Computed values

HSE06 hybrid DFT predicts that Mn₄Se₃Br₂ in P3̄m1 has a calculated least direct gap of 1.22 eV.

HSE06 hybrid DFT gives ZnZrN₂ in R3̄m a calculated least direct gap of 3.52 eV and a density of 6.80 g/cm³.

HSE06 hybrid DFT gives Hf₃Zr₉O₂₃ in P1 a calculated least direct gap of 2.16 eV.

HSE06+D3 gives P-phase NaNbO₃ a calculated least direct gap of 3.95 eV, a calculated band gap with spin-orbit coupling of 3.94 eV, a density of 4.75 g/cm³ and an energy above competing phases of -52 meV/atom. In the lab, it shows a smallest direct gap of 4.45 eV (295 K, spectroscopic ellipsometry), a band gap of 3.28 eV (approximate) and a density of 4.55 g/cm³ (orthorhombic).

HSE06 hybrid DFT predicts that NdZnAsO in R3̄m (remark: 4f levels left out) has a calculated least direct gap of 1.76 eV and a calculated band gap with spin-orbit coupling of 1.49 eV. As measured, NdZnAsO (P4/nmm) has a band gap of 1.9 eV (optical).

HSE06 hybrid DFT gives kesterite Cu2ZnSnSe4 in I-4 a calculated least direct gap of 0.88 eV, a calculated band gap with spin-orbit coupling of 0.81 eV, a density of 5.54 g/cm³ and an energy above competing phases of -13 meV/atom. Measurements on it find a band gap of 1.0 eV, a band gap of 1.0 eV (tetragonal) and a density of 5.689 g/cm³ (tetragonal).

HSE06 hybrid DFT predicts that TlV₃O₉ in C2/c has a calculated least direct gap of 3.68 eV.

HSE06 hybrid DFT gives GaZrS₃Br in R3̄ a calculated least direct gap of 1.63 eV.

r2SCAN meta-GGA predicts that GaSeI in I41/a has a calculated least direct gap of 2.50 eV.

HSE06 hybrid DFT gives RuOsTe₄ in P2/m a calculated least direct gap of 1.57 eV and a calculated band gap with spin-orbit coupling of 1.00 eV.

HSE06 hybrid DFT predicts that Mo₇Sb₈S₁₄ in P3 has a calculated least direct gap of 0.95 eV and a calculated band gap with spin-orbit coupling of 0.66 eV.

HSE06 hybrid DFT gives Mg₂SnSiN₄ in I4̄2m a calculated least direct gap of 3.18 eV.

HSE06 hybrid DFT predicts that zinc-blende GaN has a calculated least direct gap of 3.00 eV, a calculated band gap with spin-orbit coupling of 3.00 eV, a density of 6.11 g/cm³ and an energy above competing phases of 10 meV/atom. As measured, it has a band gap of 3.3 eV (zincblende, 0 K, direct) and a density of 6.095 g/cm³ (zincblende).

HSE06 hybrid DFT predicts that MgGa₂Te₄ in I4̄ has a calculated least direct gap of 2.37 eV, a density of 4.89 g/cm³ and an energy above competing phases of -10 meV/atom.

HSE06 hybrid DFT gives LaMoN₃ in R3c a calculated least direct gap of 2.35 eV.

HSE06 hybrid DFT predicts that NiGa2O4 in Imma has a calculated least direct gap of 3.07 eV. When NiGa2O4 (alloy, Fd-3m) is measured, the band gap is 3.8 eV (film, spectroscopic ellipsometry).

HSE06 hybrid DFT predicts that Y₂NH₃ in I4̄2d has a calculated least direct gap of 2.91 eV and a calculated band gap with spin-orbit coupling of 2.79 eV.

HSE06 hybrid DFT predicts that GeTa₂Te₄ in Pnnm has a calculated least direct gap of 0.66 eV.

HSE06+D3 predicts that zinc-blende CdSe in F-43m has a calculated least direct gap of 1.58 eV, a calculated band gap with spin-orbit coupling of 1.45 eV, a density of 5.73 g/cm³ and an energy above competing phases of -348 meV/atom. In experiments on it, the band gap is 1.7 eV (zincblende, 300 K) and the density is 5.66 g/cm³ (zinc blende).

r2SCAN+U+rVV10 predicts that KNiVS₄ in P4₂/mnm has a calculated least direct gap of 1.69 eV.

r2SCAN meta-GGA gives LaAlN2 in Pna21 a calculated least direct gap of 2.37 eV.

r2SCAN meta-GGA gives Zn₂As₂O₇ in P2₁/c a calculated least direct gap of 3.11 eV.

HSE06 hybrid DFT gives SnS₂ in Fd3̄m a calculated least direct gap of 2.17 eV and a calculated band gap with spin-orbit coupling of 2.02 eV. As measured, SnS2 (CdI2 type, P-3m1) has a smallest direct gap of 2.88 eV (single crystal, forbidden direct transitions, optical absorption). As measured, SnS2 (P-3m1) has a band gap of 2.31 eV.

HSE06 hybrid DFT gives NaLu₂AgO₄ in P3̄m1 a calculated least direct gap of 4.56 eV.

HSE06 hybrid DFT predicts that Mg₃HfBe₂B₂₆ in P1̄ has a calculated least direct gap of 1.12 eV and a calculated band gap with spin-orbit coupling of 1.05 eV.

HSE06 hybrid DFT predicts that Li₂BeO₂ in Ibam has a calculated least direct gap of 7.53 eV.

HSE06 hybrid DFT gives InGaTe₂ in C2/c a calculated least direct gap of 0.95 eV and a calculated band gap with spin-orbit coupling of 0.85 eV.

HSE06 hybrid DFT predicts that Ba5As3 in P63/mcm has a calculated least direct gap of 0.71 eV.

HSE06 hybrid DFT predicts that PbFCl-type NdOCl (remark: 4f levels left out) has a calculated least direct gap of 6.15 eV. As measured, NdOCl (P4/nmm) has a band gap of 4.57 eV (nanostructure).

r2SCAN meta-GGA gives NaLi2TaO4 in C2/c a calculated least direct gap of 5.19 eV.

HSE06 hybrid DFT gives Si2SeS3 in Cccm a calculated least direct gap of 3.18 eV and a calculated band gap with spin-orbit coupling of 3.15 eV.

HSE06 hybrid DFT gives K₂TaNbO₆ in Pm (spin-restricted) a calculated least direct gap of 3.75 eV and a density of 5.81 g/cm³.